First-principles data

Q: What does GGA-PBE give for a two-dimensional (2D) nanosheet of CdMnCl4 (uniaxial ΔL/L0 = -1% along the in-plane direction orthogonal to a shortest lattice vector)?
A: The maximum local spin moment is 4.458 μB, the E(ε) − E(0) is 0.329 meV atom⁻¹ and the 2D uniaxial stress σ (positive in tension) is -0.266 N/m.

Task: estimate the HSE result for BaSrTiZrO6 (F-43m).
Answer: computed Eg 3.89 eV

Q: What does GGA-PBEsol give for Si5GeN8 (Pm) (ε_[100] = -3%, uniaxial)?
A: The distance from N to its farthest first-shell neighbor is 1.837 angstrom and the average lateral strain is 0.864 %.

Task: estimate the GGA-PBEsol result for HfNbC2 (P4/mmm).
Answer: volume per atom 11.6 A^3/atom

Q: What does GGA-PBEsol give for γ-trisilicon tetranitride (Fd-3m) (-0.8% equibiaxial strain in (001))?
A: The E(ε) − E(0) is 2.041 meV atom⁻¹ and the average of the two in-plane principal stresses (tension taken as positive) is -4.910 GPa.

Task: estimate the GGA-PBE result for In3GaAs2Sb2 (P-4m2) (-0.75% equibiaxial strain in (001)).
Answer: volume per atom 31.2 A^3/atom

Task: estimate the PET-OMat-S+D3(BJ) (machine-learned potential) result for In3GaSe3S (P3m1) (at 4 GPa).
Answer: lowest zone-centre optic mode frequency (negative when imaginary) 29.03 cm^-1

Task: estimate the GW (G₀W₀@PBE) result for InGaSe2 (R3m).
Answer: computed Eg 1.13 eV

Q: What does rSCAN give for Ga2NAs (R3m)?
A: The D(E) averaged from about 0.2 eV below to about 0.2 eV above EF is 0.109 states/eV per atom.

Task: estimate the GGA-PBEsol result for Li2SnN2 (P-3m1) (ε_[0001] = +1%, uniaxial) (remark: without LO-TO splitting).
Answer: highest-frequency Γ mode without LO–TO splitting 573 cm^-1

Task: estimate the PW91 result for Rh3Te8 (R-3).
Answer: D(E) averaged from about 0.4 eV below to about 0.4 eV above EF 0.333 states/eV per atom

Task: estimate the DFT-LDA result for FeWS3Se (P3m1) (at 1 GPa).
Answer: computed Eg 0.00 eV

Q: What does PET-OMat-S (machine-learned potential) give for CuInNCl (R3m) (remark: doubtful: it includes the strain energy of another functional's geometry)?
A: The E_f is 0.03 eV atom⁻¹.

Task: estimate the vdW-DF-cx result for SrFe2P4O14 (P-1) (-3% equibiaxial strain in (001)) (remark: not the ground state).
Answer: maximum local spin moment 4.094 μB

Q: What does GGA-PBEsol give for LiGaMo2O8 (P-1) (-2.4% equibiaxial strain in (010))?
A: The E(ε) − E(0) is 4.127 meV atom⁻¹ and the average of the two in-plane principal stresses (tension taken as positive) is -2.151 GPa.

Q: What does r²SCAN give for MgPbSSe (P3m1)?
A: The effective mass of electrons is 0.45 m0.

Task: estimate the GGA-PBE result for HfGeO4 (P2/c) (remark: doubtful).
Answer: effective mass of electrons 0.83 m0

Q: What does GGA-PBEsol give for GaAlP2 (P3m1)?
A: The volume per atom is 20.3 A^3/atom.

Q: What does PET-OMAD-S (machine-learned potential) give for PtPdHg2 (C2/m)?
A: The volume per atom is 17.4 A^3/atom.

Q: What does GGA-PBE give for CdZnSeTe (R3m)?
A: The E_f is -0.56 eV atom⁻¹.

Task: estimate the HSE06@PBE result for Na5H7Se4O18 (P-1) (+2.4% biaxial strain in the (010) plane).
Answer: computed Eg^dir 5.656 eV

Q: What does HSE06@PBE give for GeZrO4 (P-4m2)?
A: The computed Eg is 2.54 eV.

Task: estimate the GGA-PBE result for FeIr2NiC2 (P-62m).
Answer: maximum local spin moment 2.170 μB

Task: estimate the GGA-PBEsol result for WCrB8 (C2/m) (+1.6% equibiaxial strain in (010)).
Answer: D(E) averaged from about 0.2 eV below to about 0.2 eV above EF 0.107 states/eV per atom, E(ε) − E(0) 9.861 meV atom⁻¹ and average of the two in-plane principal stresses (tension taken as positive) 12.26 GPa

Task: estimate the MACE-MPA-0+D3(BJ) (machine-learned potential) result for NaScO2 (I41/amd).
Answer: volume per atom 11.3 A^3/atom
When NaScO2 (R-3m) is measured, the volume is 11.77 Å³/atom (diffraction).

Q: What does r²SCAN give for Ta4OsFe2Ir (R-3m) (-3.6% uniaxial deformation along [0001], cell otherwise fixed)?
A: The D(E) averaged from about 0.2 eV below to about 0.2 eV above EF is 0.614 states/eV per atom, the spin polarization ratio near the Fermi energy is 37.59 %, the maximum local spin moment is 2.042 μB, the E(ε) − E(0) is 26.13 meV atom⁻¹ and the uniaxial stress (tension positive) is -15.77 GPa.

Task: estimate the PBE+U result for NaBaV2O6 (P4/mmm).
Answer: net spin moment 0.10 μB/atom

Q: What does PBEsol0 give for CsCu2Cl3 (Cmcm)?
A: The computed Eg^dir is 4.318 eV.
Measurements on CsCu2Cl3 (Cmcm) find an optical gap of 4.33 eV (film, 90 K, optical absorption).

Q: What does r²SCAN give for Rb3MnGe2O7 (C2/c)?
A: The net spin moment is 0.31 μB/atom.

Task: estimate the PET-OMAD-S (machine-learned potential) result for bct carbon (I4/mmm).
Answer: isotropic shear modulus μ (Hill approximation) 417.1 GPa, Young's modulus (Voigt–Reuss–Hill average) 925.4 GPa, C11 923.4 GPa, C12 163.9 GPa, C13 49.11 GPa and C33 1189 GPa
Experimentally, C (diamond, Fd-3m) has a shear modulus of 534.3 GPa (Brillouin scattering) and a Young's modulus of 1000 GPa (type IIa).

Q: What does r²SCAN+D3(BJ) give for InGaN2 (Cm)?
A: The effective mass of electrons is 0.10 m0.

Task: estimate the GGA-PBEsol result for cubic double perovskite Ba2CaMoO6.
Answer: a 8.344 angstrom, density 5.793 g/cm3 and average distance from each atom to its closest neighbor 2.158 angstrom
In experiments on it, a = 8.378 Å (cubic rock-salt-ordered double perovskite, 300 K, synchrotron X-ray and TOF neutron powder diffraction).